Calculated properties

[GGA-PBE] half-Heusler TiCoSb, under biaxial strain of +2.4% in the (111) plane: static permittivity = 33.1
[r²SCAN+SOC] cubic perovskite BaMoO3 [Pm-3m, #221]: theoretical band gap = 0.00 eV
[GGA-PBEsol] CaBaZr2O6 [P4/mmm]: volume = 14.2 Å³ per atom
[GGA-PBE] Cd6Hg2MgZnTe10 [Pm, #6], under biaxial strain of +2% in the (001) plane: lattice constant a = 8.213 Å, lattice constant b = 4.746 Å, lattice constant c = 18.86 Å, density = 5.574 g/cm³, mean distance to the nearest neighbour = 2.834 Å, shortest distance from Te to its first shell of neighbours = 2.686 Å
[revTPSS] WMoO6, sheet, -1.5% biaxial strain in its plane (remark: doubtful): ionization potential = 8.16 eV
[GGA-PBEsol] Si2GeSb4 [P21/m, #11]: volume = 31.4 Å³ per atom
[PBE+D3(BJ)] rock-salt LaS [Fm-3m, #225], under biaxial strain of +2% in the (001) plane: density of states within about 0.2 eV of the Fermi level = 0.576 states/eV per atom, mean Fermi velocity = 6.907 10⁵ m/s, energy relative to the unstrained cell = 13.60 meV/atom, mean in-plane stress, positive in tension = 4.152 GPa
[HSE06@PBE] ordered AlAs0.875Sb0.125 [Pm, #6], under biaxial strain of -1% in the (001) plane: theoretical smallest direct gap = 1.928 eV
[r²SCAN] cubic AlN [F-43m, #216], 3 GPa: volume = 10.3 Å³ per atom [lab value: AlN (P63mc) at ambient pressure: volume 10.43 Å³/atom (diffraction)]
[r²SCAN] MoTaS4 [P-6m2]: density of states within about 0.2 eV of the Fermi level = 0.376 states/eV per atom
[DFT-LDA] ThCr2Si2-type YIr2Si2, 9 GPa (remark: without LO-TO splitting): top optical phonon = 551 cm⁻¹
[GGA-PBE] ordered Ga0.5Al0.5P [R3m, #160], uniaxial strain ε = -3% along [1-100]: mean electron mass = 0.31 electron masses
[GGA-PBE] Zr2TiSnS8 [C2/m, #12], under biaxial strain of +2.4% in the (100) plane: volume = 23.9 Å³ per atom
[PET-MAD-S 1.6 (machine-learned potential)] CSi3 [P-4m2, #115], +6.75% shear deformation between [100] and [001]: energy relative to the unstrained cell = 23.56 meV/atom, shear stress = 7.634 GPa
[GGA-PBEsol] W2SSe3 [P-3m1], P-3m1 order with 5% unlike pairs (remark: doubtful: it includes the strain energy of another functional's geometry): energy relative to the P3m1 order = 0.853 meV/atom
[r²SCAN+D3(BJ)] InAl2BN4 [Amm2]: theoretical band gap = 0.45 eV
[PET-OMAD-S (machine-learned potential)] ordered Ta0.5Nb0.5P [Cm, #8]: lowest optical phonon at the zone centre (negative if imaginary) = 124.8 cm⁻¹
[Stillinger-Weber (force field)] Cd3Zn3S5Te [P3m1]: lowest optical phonon at the zone centre (negative if imaginary) = 39.62 cm⁻¹
[DFT-LDA] ferroelectric LiNbO3 [R3c]: lattice constant a = 5.072 Å, lattice constant c = 13.69 Å, density = 4.830 g/cm³, mean distance to the nearest neighbour = 1.908 Å, shortest distance from Li to its first shell of neighbours = 2.006 Å, longest distance from Li to its first shell of neighbours = 2.216 Å [lab value: a = 5.15, c = 13.867 Å (298 K), density 4.64 g/cm³ (trigonal 3m, single crystal)]
[DFT-LDA] wurtzite InSb [P63mc, #186], uniaxial strain ε = +0.75% along [1-100]: volume = 33.9 Å³ per atom [lab value: unstrained InSb (F-43m): volume 33.98 Å³/atom (diffraction)]
[DFT-LDA] HfSTe [P63mc, #186], in the MoSTe lattice: density of states within about 0.2 eV of the Fermi level = 0.890 states/eV per atom
[rSCAN] NbTi3O8 [P2/m], +2% biaxial strain in the (010) plane, other dimensions held (remark: doubtful): density of states within about 0.4 eV of the Fermi level = 0.325 states/eV per atom
[GGA-PBEsol] FeNi2O3 [P-3m1], +1.6% biaxial strain in the (10-10) plane (remark: not the ground state; doubtful): density of states within about 0.2 eV of the Fermi level = 0.973 states/eV per atom, spin polarisation near the Fermi level = -36.51 %
[SevenNet-0 (machine-learned potential)] SiO2 [P6222, #180], under biaxial strain of -1.2% in the (0001) plane: volume = 13.9 Å³ per atom [lab value: unstrained SiO2 (P6222): volume 13.23 Å³/atom (diffraction)]
[SevenNet-l3i5 (machine-learned potential)] NbGe2 [I4/mmm, #139]: energy of formation = -0.17 eV per atom [lab value: NbGe2 (hexagonal, P6222): formation enthalpy -87.1 kJ/mol (298 K, derived from disproportionation temperature and thermodynamic data)]
[DFT-LDA] Al7P6As [R3m, #160]: theoretical smallest direct gap = 2.146 eV
[r²SCAN] BaSrZr2O6 [Amm2, #38], under biaxial strain of +1.2% in the (001) plane: theoretical band gap = 3.72 eV
[GGA-PBEsol] SnGe4SiN8 [Pm, #6]: volume = 12.7 Å³ per atom
[GGA-PBE] Cr2Ag10Al3 [Immm, #71]: energy of formation = 0.08 eV per atom
[CHGNet 0.3.0 (machine-learned potential)] ReO3-type WO3: volume = 14.4 Å³ per atom [lab value: WO3 (P21/c): volume 13.24 Å³/atom (diffraction)]
[TPSS] LaScO3 [P3m1, #156]: mean electron mass = 1.02 electron masses
[bond-order (force field)] Cd3Se2Te [Cmc21, #36], uniaxial ε_[100] = -3.6%, ε⊥ = 0: lowest optical phonon at the zone centre (negative if imaginary) = 50.83 cm⁻¹